Calculated properties

At the r2SCAN level, Ti(Zr) in ZrNbV4 (space group No. 216) (1 in 4) shows a cell parameter a of 7.198 Å, an average distance from the impurity site to the 16 nearest atoms of 2.963 Å and a change in average atomic volume of -1.297 %.

As measured, TaB (Cmcm) has a = 3.275, b = 8.66, c = 3.153 Å (on the paper's own axes). According to r2SCAN, TaB (space group Cmcm) has a cell parameter a of 3.282 Å, a unit-cell parameter b of 8.699 Å and a cell length c of 3.155 Å.

When YCuO2 (R-3m) is measured, a = 3.53, c = 17.13 Å (3-layer polytype, powder). At the HSE06 level, delafossite YCuO2 (space group No. 166) shows a cell parameter a of 3.527 Å and a cell length c of 17.08 Å.

According to r2SCAN, Pt(Pb) in pyrite-type lead(IV) oxide (space group No. 205) (1 in 8) has a cell parameter a of 5.315 Å, an average distance from the impurity site to the 6 nearest atoms of 2.029 Å and a change in average atomic volume of -2.870 %.

At the r2SCAN level, P(Sn) in Sr2SnO4 (strontium orthostannate) (space group No. 64) (16.7% P) shows a cell parameter a of 5.665 Å, a unit-cell parameter b of 12.55 Å, a cell length c of 5.731 Å, an average distance from the impurity site to the 6 nearest atoms of 1.778 Å and a change in average atomic volume of -2.098 %.

At the HSE06 level, Cs2ScAgF6 (space group No. 225) shows a cell parameter a of 9.072 Å, a theoretical density of 4.738 g/cm3, a mean nearest-neighbour (NN) spacing of 2.312 Å and a minimum interatomic distance of 2.025 Å.

According to r2SCAN, GaAl2N3 (space group No. 129) has a cell parameter a of 2.898 Å and a cell length c of 12.33 Å.

At the r2SCAN level, Ta(Sc) in ScNi2Cu4 (space group No. 139) (1 in 4) shows a cell parameter a of 6.086 Å, a cell length c of 4.694 Å, an average distance from the impurity site to the 20 nearest atoms of 2.969 Å and a change in average atomic volume of -1.020 %.